Computed values

formula  space group  system  observed  theory  remark  result
CaOsN2  Cm, no. 8  no spin  -  r²SCAN+rVV10  -  density 9.55 g/cm³; cohesive energy 5.55 eV/atom
K2PtAs2  Cmcm, no. 63  -  -  DFT (PBE)  -  density 4.82 g/cm³; energy above competing phases -99 meV/atom; cohesive energy 3.15 eV/atom
NaMn2F6  P-1, no. 2  -  -  DFT (PBE)  -  density 3.10 g/cm³; energy above competing phases 49 meV/atom; cohesive energy 4.23 eV/atom
BaEuSi2O6  P21  -  -  DFT (r2SCAN)  -  bulk modulus 61 GPa
CsTiTaO5  C2/m, no. 12  -  -  DFT (r2SCAN)  -  energy of formation -3.05 eV/atom
FeZrCl6  C2/c  -  FeZrCl6 (P-31c): volume 25.20 Å³/atom (diffraction)  r²SCAN+U+rVV10  -  volume 25.1 Å³/atom
TlMoO3  P4mm, no. 99  u: 3.2, double counting: following, kelvin: 600  -  PBEsol+DMFT at 600 K with U = 3.2 eV  -  magnetic ions' share of the states at the poorer edge of the gap by DMFT, taken as 0 if there is no gap or a wide band sets it 0.0 %
Li6BeN3  R-3m, no. 166  -  -  DFT (r2SCAN)  -  energy of formation -0.52 eV/atom
Pb3HgS4  Amm2, no. 38  -  -  DFT (PBEsol)  -  energy of formation -0.43 eV/atom
K4LiIO6  C2/m, no. 12  -  -  DFT (r2SCAN)  -  mass that the first step gives off as O2 4.1 %
FePO4·H2O  C2/c, no. 15  -  -  r²SCAN+U+rVV10  -  largest atomic moment 3.99 μB; magnetisation 0.00 T; lead of parallel spins over the best other order -23 meV per magnetic atom
KCuTe2  Cccm, no. 66  -  -  hybrid DFT (HSE06)  -  calculated least direct gap 0.16 eV
MgB2C2  Pnnm, no. 58  -  -  DFT (PBEsol)  -  energy of formation -0.14 eV/atom
ScRu3C  Pm-3m, no. 221  -  -  DFT (r2SCAN)  -  calculated band gap 0.00 eV
LiLa2NiO5  Ima2, no. 46  -  -  DFT (r2SCAN)  the crystal is unstable  energy to give off O2 1.73 eV per molecule
Cs5I4Br  I4/m, no. 87  -  -  r²SCAN+rVV10  -  volume 54.6 Å³/atom
Sc2Ti3Si3  P63/mcm, no. 193  -  -  DFT (PBE)  -  volume 17.1 Å³/atom
Li2PdP  P63/mmc, no. 194  -  -  DFT (r2SCAN)  -  volume 14.3 Å³/atom
Cs2PtPo2  Immm  -  -  r²SCAN+rVV10  -  energy of formation -0.79 eV/atom
LiNiCr3S6  R3, no. 146  -  -  DFT (r2SCAN)  -  energy of formation -1.02 eV/atom
LiSO3F  C2/m, no. 12  -  -  hybrid DFT (HSE06)  -  calculated band gap 8.04 eV
CaPt4As2  P42/mnm, no. 136  -  -  DFT (r2SCAN)  -  energy of formation -0.61 eV/atom
BaB2O4  Pbcn, no. 60  -  -  DFT (r2SCAN)  -  electronic permittivity by r2SCAN 2.66
GeSe·2H2O  Cmc21, no. 36  -  -  r²SCAN+D4  -  calculated least direct gap 1.57 eV
Cs2MnF5  P4/mmm  element: Mn  -  r²SCAN+U+V (U and V by linear response)  -  band gap by r2SCAN+U+V 4.15 eV
Y2NbReN6  R3, no. 146  -  -  DFT (r2SCAN)  -  density 7.22 g/cm³; cohesive energy 6.21 eV/atom
Sc7Pt3  P63mc, no. 186  -  -  DFT (r2SCAN)  -  largest atomic moment 0.32 μB; magnetisation 0.15 T; size of the spin polarisation at Fermi level 32 %; lead of parallel spins over the best other order 15 meV per magnetic atom
Cs2AgYBr6  Fm-3m, no. 225  -  -  hybrid DFT (HSE06)  -  volume 36.5 Å³/atom
Ca2Ir2PdSi  C2/m, no. 12  -  -  DFT (r2SCAN)  -  density 9.50 g/cm³; energy above competing phases 57 meV/atom; cohesive energy 5.27 eV/atom; states at Fermi level 0.46 per eV per atom
KCaCl3  R3c, no. 161  -  -  DD-RSH-CAM  -  calculated band gap 9.12 eV
GaGe2Br7  C2/m, no. 12  -  -  r²SCAN+D4  -  density 3.91 g/cm³
Th4VS5  R-3m, no. 166  -  -  DFT (r2SCAN)  -  volume 21.9 Å³/atom